Calculated properties

| crystal | space group | system | experiment | functional | volume [Å³/atom] |
|---|---|---|---|---|---|
| La<sub>2</sub>CuGeAl<sub>6</sub> | P4mm | - | - | PET-OMat-S (machine-learned potential) | 20.3 |
| ordered In<sub>0.5</sub>Ga<sub>0.5</sub>N | P-4m2 | - | - | PET-OMat-S (machine-learned potential) | 13.8 |
| CaCdPH | R-3m | - | - | SevenNet-l3i5 (machine-learned potential) | 19.3 |
| LiSr<sub>2</sub>NSe | P4/mmm | - | - | DFT (r2SCAN) | 21.8 |
| AgCoP | P4/nmm | - | - | hybrid DFT (HSE06) | 14.0 |
| β-ZrSi | - | +2.4% uniaxial strain parallel to [010] | unstrained ZrSi (Cmcm): volume = 17.49 Å³/atom (diffraction) | AM05 | 17.5 |
| Pb<sub>3</sub>Sn<sub>3</sub>SeS<sub>5</sub> | Cm | ε<sub>biax</sub> = -0.75% in the (100) plane | - | hybrid DFT (HSE06) | 27.2 |
| Gd<sub>3</sub>AlO | P-4m2 | - | - | SevenNet-l3i5 (machine-learned potential) | 21.9 |